[PET-OMAD-S (machine-learned potential)] trigonal Al3N4Sc [P3m1, #156]: cell volume per atom = 11.4 A^3/atom
[PBEsol] monoclinic Si8Ta3Zr [Cm, #8]: cell volume per atom = 15.1 A^3/atom
[PBE] HfZrGe2O8 [I-4], -3% biaxial strain in the (001) plane: cell volume per atom = 10.3 A^3/atom
[PET-OMAD-S (machine-learned potential)] B2 AgZn: cell volume per atom = 15.1 A^3/atom [experimental value: volume = 15.72 Å³/atom (diffraction)]
[PBE] triclinic AlAs2Ga3Sb2 [P1, #1], P1 order with 46% unlike pairs: cell volume per atom = 26.9 A^3/atom
[PET-OMat-S+D3(BJ) (machine-learned potential)] monoclinic Cl4Hf [P2/c, #13]: cell volume per atom = 27.4 A^3/atom [experimental value: volume = 27.35 Å³/atom (diffraction)]
[PBE] cubic Ag4Br3Cl [Pm-3m, #221]: cell volume per atom = 24.3 A^3/atom
[PBE] tetragonal BaO6PbSn2 [P4/mmm, #123], P4/mmm order with 67% unlike pairs: cell volume per atom = 14.4 A^3/atom